Calculated properties

crystal & symmetry & theory & remark & result & measured \\
\hline
Ni3S2 & R32 & r2SCAN-L & - & lattice constant a 5.719 Å; lattice constant c 7.102 Å & a = 5.741, c = 7.139 Å (heazlewoodite) \\
B2 RuZr & - & PBE+D3 & - & energy of formation -0.67 eV per atom & formation enthalpy = -137 kJ/mol, or -0.712 eV/atom (calorimetry) \\
2H-tin(IV) sulfide & P-3m1 & rVV10 & - & lattice constant a 3.742 Å; lattice constant c 5.826 Å & a = 3.64 Å (hP3) \\
beta-GeS2 & P21/c & optB88-vdW & - & energy of formation -0.34 eV per atom & formation enthalpy = -125 kJ/mol (at 298 K, by fluorine bomb calorimetry) \\
LBO (lithium triborate) & - & r2SCAN & - & volume 8.9 Å³ per atom & volume = 8.95 Å³/atom (223 K, diffraction) \\
NbCuCs$_2$Se$_4$ & Fddd & optB88-vdW & - & volume 33.4 Å³ per atom & volume = 33.39 Å³/atom (293 K, diffraction) \\
livingstonite (HgSb$_4$S$_8$) & - & PBE & - & energy of formation -0.22 eV per atom & - \\
PtSe$_2$ (platinum diselenide) & P-3m1 & PBE & it relaxed far from the starting structure & theoretical band gap 0.82 eV & PtSe2 (1T, P-3m1): band gap = 0.62 eV (film, bilayer, scanning tunneling spectroscopy) \\